DFT results

| formula | symmetry | functional | result | lab value |
|---|---|---|---|---|
| Cs₂W₃O₉(TeO₃) | P6₃, No. 173 | optB86b-vdW | lattice constant a 7.366 Å; lattice constant c 12.336 Å | a = 7.328, c = 12.408 Å (296 K, diffraction) |
| RhSi | P2₁/c, No. 14 | DFT-PBEsol | lattice constant a 4.571 Å; lattice constant b 4.570 Å; lattice constant c 5.532 Å; cell angle β 116.09 degrees | a = 4.588, b = 4.568, c = 5.535 Å (on the paper's own axes) |